Calculated properties

Al5P3Bi2 (space group R3m)
functional: PET-OMat-S (machine-learned potential)
G_Hill: 27.77 GPa
E_VRH: 71.55 GPa
elastic stiffness coefficient c11: 90.58 GPa
elastic stiffness coefficient c12: 32.39 GPa
elastic stiffness coefficient c13: 38.11 GPa
elastic stiffness coefficient c33: 111.6 GPa

post-perovskite MgO3Si, ε_[010] = -1%, uniaxial
functional: DFT-r2SCAN
mean atomic volume: 8 Å^3/atom
experimental value: unstrained MgO3Si (Pbca): volume 10.43 Å³/atom (diffraction)

orthorhombic Ga2MgN4Sn (space group Pmm2)
functional: mBJ
me*: 0.22 m0

GeSi9C2 (space group Pmm2), +1.6% uniaxial strain along [100]
functional: revTPSS
electronic density of states near the Fermi level (within about 0.4 eV): 0.059 states/eV per atom

Cd2SSe (space group P-4m2)
functional: DFT-PBEsol
ΔEf: -0.6 eV per atom

monoclinic O6Sr2TiZr (space group C2/m)
functional: DFT-HSE06
calculated bandgap energy: 4.2 eV

In2GaPBi2 (space group P3m1)
functional: r2SCAN+D3(BJ)-ATM
electronic density of states near the Fermi level (within about 0.2 eV): 0.092 states/eV per atom

cubic NiSb2 (space group Fm-3m), fixed PtSb2 cell
functional: DFT-PBEsol
remark: without LO-TO splitting
top zone-centre optical mode: 103 cm-1

tetragonal LaNiSb2 (space group P4/nmm), +0.5% biaxial strain parallel to (110)
functional: DFT-r2SCAN
lattice strain perpendicular to the (110) planes: -0.395 %

monoclinic H2O3PRbS (space group Cm)
functional: DFT-r2SCAN
ΔEf: -1.7 eV per atom

orthorhombic In2O8PW (space group Cmmm)
functional: DFT-PBEsol
mean atomic volume: 11 Å^3/atom

tetragonal CaGe2Ir2 (space group I4/mmm)
functional: DFT-r2SCAN
bulk resistivity at room temperature: 27 μΩ·cm